Computed values

Calculations on marcasite-type RuAs2 (Pnnm) with RPBE yield a V/N of 17.5 Å³ per atom. Experiment gives it a volume of 16.61 Å³/atom (diffraction). Calculations on cubic BiCuNa2 (Fm-3m, cubic) (external pressure of 8 GPa) with PBEsol yield a V/N of 19.1 Å³ per atom. With LDA, we obtain for zinc-blende SnGe (external pressure of 6 GPa) a V/N of 25.8 Å³ per atom. With PBE+D3(BJ), we obtain for trigonal SnHfCl6 (P312, trigonal) (external pressure of 3 GPa) a V/N of 25.4 Å³ per atom. With PBE, we obtain for rhombohedral CdSrO2 (R-3m, rhombohedral) a V/N of 15.6 Å³ per atom. Calculations on trigonal Ru2HfN3 (P-3m1, trigonal) with PBE yield a V/N of 10.4 Å³ per atom. Calculations on CsCl-type RuSi with RPBE yield a V/N of 12.8 Å³ per atom. Calculations on trigonal NiCrSe2 (P-3m1, trigonal) (+0.8% [1-100] uniaxial strain) with PBEsol yield a V/N of 15.6 Å³ per atom. With WC, we obtain for monoclinic VNbSe5 (Cm, monoclinic) a V/N of 27.8 Å³ per atom. With PBEsol, we obtain for Zr4Al3C6 (P63/mmc) a V/N of 12.1 Å³ per atom. With SevenNet-0 (machine-learned potential), we obtain for antifluorite Rb2Se a V/N of 44.8 Å³ per atom. When it is measured, the volume is 42.97 Å³/atom (diffraction). With PBEsol, we obtain for orthorhombic HgNa2GeO4 (Pmm2, orthorhombic) (external pressure of 4.5 GPa) a V/N of 11.5 Å³ per atom. With rigid-ion Morse (force field), we obtain for tetragonal SnTiBa2O6 (P4/mmm, tetragonal) (biaxial ε_∥ = -3%, (110) plane) a V/N of 13.0 Å³ per atom. With PBEsol, we obtain for rhombohedral V2Ti2Ta3C7 (R-3m, rhombohedral) a V/N of 10.0 Å³ per atom. Calculations on rhombohedral AlFe2Mn (R-3m, rhombohedral) (biaxial ε_∥ = +2%, (11-20) plane) with LDA yield a V/N of 10.9 Å³ per atom. Calculations on monoclinic GaCr2AuO4 (C2/m, monoclinic) with MACE-MPA-0 (machine-learned potential) (remark: not the ground state) yield a V/N of 12.7 Å³ per atom.